Computed values

| compound | space group | system | functional | volume [Å³/atom] | measured |
|---|---|---|---|---|---|
| Ni2CaSrC2 | Fmmm, No. 69 | - | PET-OMat-S (machine-learned potential) | 17 | - |
| In2Zn2ZrHf3 | I4mm, No. 107 | - | HISS | 20 | - |
| alpha-nitrogen | Pa-3, No. 205 | - | vdW-DF-cx | 21 | - |
| GaB2N2P | I-4m2 | +2.4% biaxial strain in the (001) plane | DFT-PBEsol | 10 | - |
| Be2Ge2P3Sb | C2, No. 5 | - | MACE-MPA-0 (machine-learned potential) | 19 | - |
| SrZnAgSn2 | I-4m2 | - | DFT (r2SCAN) | 25 | - |
| SbGa4PAs4 | R3m | at 2 GPa | DFT (r2SCAN) | 23 | - |
| lanthanum scandate | P-6m2, No. 187 | - | WC | 18 | LaScO3 (Pnma): volume = 13.31 Å³/atom (diffraction) |
| niobium gallium carbide | R-3m, No. 166 | - | PET-MAD-S 1.6 (machine-learned potential) | 15 | - |
| GaNi4Nb | C2/m, No. 12 | (010) plane strained biaxially by -1% | DFT (r2SCAN) | 12 | - |
| AlAuI4 | I-4, No. 82 | - | hybrid DFT (HSE06) | 42 | - |
| ZnCu2GeSe2S2 | C2, No. 5 | - | DFT-PBEsol | 20 | - |